Simulation summary

PbSi7C8 (R3m) was studied in PET-OMAD-S (machine-learned potential) (remark: without LO-TO splitting), where its highest-frequency Γ mode without LO–TO splitting equals 892 cm^-1.

ordered Ga0.5In0.5P0.5Sb0.5 (R3m) (under uniaxial strain of +1.6% in the [0001] direction) was studied in DFT-PBEsol (remark: without LO-TO splitting), where its highest-frequency Γ mode without LO–TO splitting equals 321 cm^-1.

B1 SiC (+3% equibiaxial strain in (001), other strain components zero) was studied in GFN1-xTB (tight binding) (remark: without LO-TO splitting), where its highest-frequency Γ mode without LO–TO splitting equals 336 cm^-1. In the lab, unstrained SiC (3-layer polytype, F-43m) shows a highest zone-centre phonon of 795 cm⁻¹ (Raman).

SiGeN2O (P2_1) (+2% isotropic strain within the (100) plane) was studied in DFT-PBEsol (remark: without LO-TO splitting), where its highest-frequency Γ mode without LO–TO splitting equals 975 cm^-1.

Within PET-OMat-S (machine-learned potential), gallium tantalum carbide (GaTaC2) (P6_3mc) (remark: without LO-TO splitting) is found to have a highest-frequency Γ mode without LO–TO splitting of 784 cm^-1.

Within DFT (LDA), ordered AlP0.5As0.25Sb0.25 (Pmm2) (remark: without LO-TO splitting) is found to have a highest-frequency Γ mode without LO–TO splitting of 407 cm^-1.

A two-dimensional (2D) nanosheet of CaH2O2 (+3% in-plane biaxial strain) was studied in DFT-PBEsol (remark: without LO-TO splitting), where its highest-frequency Γ mode without LO–TO splitting equals 3768 cm^-1.

Within DFT-PBE, ordered InP0.5As0.5 (C2) (remark: without LO-TO splitting) is found to have a highest-frequency Γ mode without LO–TO splitting of 300 cm^-1.

lead yttrium bismuth oxide (Pb2YBiO6) (P4/mmm) was studied in SevenNet-0 (machine-learned potential) (remark: without LO-TO splitting), where its highest-frequency Γ mode without LO–TO splitting equals 672 cm^-1.

lead iron hafnium oxide (PbFe2HfO6) (R3) was studied in PET-OMat-S (machine-learned potential) (remark: without LO-TO splitting), where its highest-frequency Γ mode without LO–TO splitting equals 625 cm^-1.

zinc blende HgSe (F-43m) (-1.2% isotropic strain within the (111) plane) was studied in DFT-PBEsol (remark: without LO-TO splitting), where its highest-frequency Γ mode without LO–TO splitting equals 132 cm^-1. Experimentally, unstrained HgSe (F-43m) has a highest zone-centre phonon of 133 cm⁻¹ (90 K, Raman scattering).

Within DFT-PBE, aluminum nitride (AlN) (-4.5% equibiaxial strain in (11-20), other strain components zero) (remark: without LO-TO splitting) is found to have a highest-frequency Γ mode without LO–TO splitting of 783 cm^-1. Experiment gives AlN (F-43m) a highest zone-centre phonon of 646 cm⁻¹ (film, infrared spectroscopic ellipsometry).

zinc hafnium tin oxide (Zn2HfSnO6) (P2_1/c) was studied in MACE-MPA-0 (machine-learned potential) (remark: without LO-TO splitting), where its highest-frequency Γ mode without LO–TO splitting equals 704 cm^-1.

Within SevenNet-l3i5 (machine-learned potential), titanium aluminum oxide (TiAl3O6) (R3) (remark: without LO-TO splitting) is found to have a highest-frequency Γ mode without LO–TO splitting of 671 cm^-1.

Within PET-OMat-S (machine-learned potential), RuCoNiAl6 intermetallic (Imm2) (remark: without LO-TO splitting) is found to have a highest-frequency Γ mode without LO–TO splitting of 336 cm^-1.

Within DFT-PBE, chalcopyrite InLiSe2 (remark: without LO-TO splitting) is found to have a highest-frequency Γ mode without LO–TO splitting of 328 cm^-1.

Within MACE-MPA-0+D3(BJ) (machine-learned potential), Na3InF6 (Fm-3m) (remark: without LO-TO splitting) is found to have a highest-frequency Γ mode without LO–TO splitting of 534 cm^-1.

ordered In0.25Ga0.75As0.5Sb0.5 (P3m1) (+2.4% equibiaxial strain in (0001), other strain components zero) was studied in DFT-PBE (remark: without LO-TO splitting), where its highest-frequency Γ mode without LO–TO splitting equals 225 cm^-1.

InBPSb (Pmm2) was studied in DFT-PBEsol (remark: without LO-TO splitting), where its highest-frequency Γ mode without LO–TO splitting equals 778 cm^-1.

zinc blende ZnS (+3% equibiaxial strain in (001), other strain components zero) was studied in PET-OMat-S (machine-learned potential) (remark: without LO-TO splitting), where its highest-frequency Γ mode without LO–TO splitting equals 232 cm^-1. In experiments on unstrained ZnS (F-43m), the highest zone-centre phonon is 277 cm⁻¹ (Raman scattering at room temperature).

MgCdW2O8 (P2) was studied in PET-OMat-S (machine-learned potential) (remark: without LO-TO splitting), where its highest-frequency Γ mode without LO–TO splitting equals 846 cm^-1.

Within DFT-PBE, GaBAs2 (R3m) (remark: without LO-TO splitting) is found to have a highest-frequency Γ mode without LO–TO splitting of 624 cm^-1.

ordered Mg0.5Zn0.5Se0.5Te0.5 (Pmm2) (+1.5% isotropic strain within the (001) plane) was studied in PET-OMat-S (machine-learned potential) (remark: without LO-TO splitting), where its highest-frequency Γ mode without LO–TO splitting equals 264 cm^-1.

Within DFT-PBEsol, Al2NP (P-4m2) (remark: without LO-TO splitting) is found to have a highest-frequency Γ mode without LO–TO splitting of 533 cm^-1.

Y2AsTe2S (P-3m1) was studied in SevenNet-0 (machine-learned potential) (remark: doubtful: it relaxed to a cell whose proportions differ from the given one's by over 8%; without LO-TO splitting), where its highest-frequency Γ mode without LO–TO splitting equals 230 cm^-1.

Within DFT-PBE, PbHg2SSe2 (P-3m1) (remark: without LO-TO splitting) is found to have a highest-frequency Γ mode without LO–TO splitting of 169 cm^-1.

indium aluminum oxide (InAlO3) (P6_3/mmc) was studied in PW91 (remark: without LO-TO splitting), where its highest-frequency Γ mode without LO–TO splitting equals 748 cm^-1.

Within SevenNet-0 (machine-learned potential), MnFePtNi9 (Amm2) (remark: without LO-TO splitting) is found to have a highest-frequency Γ mode without LO–TO splitting of 270 cm^-1.

Within PET-MAD-S 1.6 (machine-learned potential), Na2CuSbI6 (P4/m) (remark: without LO-TO splitting) is found to have a highest-frequency Γ mode without LO–TO splitting of 137 cm^-1.

ordered Al0.5In0.5N (P4/mmm) was studied in DFT-PBEsol (remark: without LO-TO splitting), where its highest-frequency Γ mode without LO–TO splitting equals 633 cm^-1.

Co2PtNi5 intermetallic (P4/mmm) was studied in PET-OMat-S (machine-learned potential) (remark: without LO-TO splitting), where its highest-frequency Γ mode without LO–TO splitting equals 264 cm^-1.

Within PBE+D3(BJ), ordered Hf0.5Zr0.5S2 (P2/m) (shear strain of +2.25% between the [010] and [100] directions) (remark: without LO-TO splitting) is found to have a highest-frequency Γ mode without LO–TO splitting of 329 cm^-1.